Computed values

| compound | space group | system | functional | share of the lattice thermal conductivity that is tunnelling between modes at 300 K by the Boltzmann equation in a learned potential [%] | share of the heat-carrying phonons' scattering that is by four-phonon collisions at 300 K by the Boltzmann equation in a learned potential [%] | free path beyond which half of the heat is carried at 300 K by the Boltzmann equation in a learned potential [nm] | lattice thermal conductivity along a at 300 K by the Boltzmann equation in a learned potential [W/(m K)] | lattice thermal conductivity along b at 300 K by the Boltzmann equation in a learned potential [W/(m K)] | lattice thermal conductivity along c at 300 K by the Boltzmann equation in a learned potential [W/(m K)] | experimental value |
|---|---|---|---|---|---|---|---|---|---|---|
| Cs2TlCuTiTe4 | #19 | temperature: 300 | Boltzmann equation in PET-MAD, on a structure that the potential relaxed and DFT didn't | 41.81 | 13.6 | 10.5 | 0.19 | 0.31 | 0.17 | - |
| Sr6GeN2Se | #31 | temperature: 300 | Boltzmann equation in PET-MAD, on a structure that the potential relaxed and DFT didn't | 27.13 | 10.5 | 2.7 | 1.37 | 1.07 | 1.16 | - |
| sodium silver gallium sulfide (Na3Ag2GaS4) | #14 | temperature: 300 | Boltzmann equation in PET-MAD, on a structure that the potential relaxed and DFT didn't | 50.95 | 16.0 | 6.3 | 0.41 | 0.57 | 0.38 | - |
| AgCu2PSe4 | #31 | temperature: 300 | Boltzmann equation in PET-MAD, on a structure that the potential relaxed and DFT didn't | 22.16 | 21.2 | 19.6 | 0.60 | 0.73 | 0.67 | - |
| HfSiO4 | I41/amd | temperature: 300 | Boltzmann equation in PET-MAD, on a structure that the potential relaxed and DFT didn't | 1.88 | 3.1 | 88.3 | 18.78 | 18.78 | 26.95 | thermal conductivity 13.3 W/(m K) (polycrystal, 97.6% dense, 303 K, laser flash and hot disk), thermal conductivity 11 W/(m K) (polycrystal, 295 K) |
| KGa2Al3SnP6 | #156 | temperature: 300 | Boltzmann equation in PET-MAD, on a structure that the potential relaxed and DFT didn't | 0.81 | 9.6 | 42.8 | 17.77 | 17.77 | 2.95 | - |
| CdInPS | R3m | temperature: 300 | Boltzmann equation in PET-MAD, on a structure that the potential relaxed and DFT didn't | 0.41 | 24.3 | 206.2 | 17.26 | 17.26 | 16.39 | - |
| BaFe2N2 | C2/c | temperature: 300 | Boltzmann equation in PET-OMat, on a structure that the potential relaxed and DFT didn't | 5.33 | 10.1 | 13.3 | 3.43 | 3.29 | 2.81 | - |
| magnesium vanadium oxide (Mg2VO3) | #164 | temperature: 300 | Boltzmann equation in PET-OMat, on a structure that the potential relaxed and DFT didn't | 1.60 | 11.0 | 18.2 | 22.29 | 22.29 | 17.80 | - |
| CaSn4Te5 | I4/m | temperature: 300 | Boltzmann equation in PET-MAD, on a structure that the potential relaxed and DFT didn't | 27.80 | 32.1 | 3.8 | 1.24 | 1.24 | 1.91 | - |
| WB6C6N6 | #148 | temperature: 300 | Boltzmann equation in PET-MAD, on a structure that the potential relaxed and DFT didn't | 1.02 | 1.9 | 76.8 | 101.07 | 101.07 | 19.41 | - |
| Al2SiO5 | Pnnm | temperature: 300 | Boltzmann equation in PET-MAD, on a structure that the potential relaxed and DFT didn't | 7.67 | 4.4 | 47.9 | 7.42 | 13.07 | 11.14 | thermal conductivity 7.58 W/(m K) (andalusite, 293 K), thermal conductivity 11 W/(m K) (andalusite, single crystal, 273 K, crystal orientation unknown) |